[PET-OMAD-S (machine-learned potential)] TlAlSb2 (P-4m2), applied [100]–[001] shear of +1.5% (remark: without LO-TO splitting): highest phonon wavenumber at q = 0 (without LO–TO splitting) = 292 cm-1
[PBEsol] lanthanum chromite (Pm-3m) (remark: not the ground state): volume = 11 Å³/atom [experiment: volume 11.86 Å³/atom (diffraction)]
[PBEsol] In2Ga8As5Sb5 (Cm), (001) in-plane biaxial strain of -1%: unit-cell edge length a = 34.23 Å, lattice constant b = 4.190 Å, lattice parameter c = 7.370 Å, density = 5.575 g/cc, average nearest-neighbor distance = 2.512 Å, shortest As–neighbor distance in the first coordination shell = 2.417 Å
[LDA] zirconium monosilicide (Fm-3m): volume = 19 Å³/atom [experiment: ZrSi (Cmcm): volume 17.49 Å³/atom (diffraction)]
[MACE-MPA-0 (machine-learned potential)] Co4Cu3Al7 (P3m1), uniaxial strain ∥ [11-20]: -0.8%: volume = 13 Å³/atom
[PBEsol] Ba3ZrNb2O9 (P-3m1): incompressibility = 178 GPa
[AM05] Sc2AlGaN4 (P-1), P-1 site ordering, fraction of unlike pairs = 60%: ΔE vs. Cm order = -0.394 meV per atom
[PBE0+D3(BJ)-ATM] SnSi4C5 (Cm), +1% uniaxial strain along [010]: calculated minimum direct band gap = 2.968 eV
[MACE-MPA-0 (machine-learned potential)] IrCu (P-6m2): arithmetic mean of the Voigt and Reuss shear moduli = 91.86 GPa, Hill-averaged Young's modulus = 244.9 GPa, single-crystal elastic constant C11 = 443.6 GPa, single-crystal elastic constant C12 = 234.4 GPa, single-crystal elastic constant C13 = 137.9 GPa, single-crystal elastic constant C33 = 340.3 GPa
[r2SCAN] Ru4Ir (Cm): calculated energy band gap = 0.0 eV
[PBEsol] Cd4HgSe5 (Imm2): softest optical mode frequency at q = 0 (negative if unstable) = 23.67 cm-1
[PBE+D3(BJ)] Hf3Ta2Se8Te2 (P3m1), at 1.5 GPa: volume = 23 Å³/atom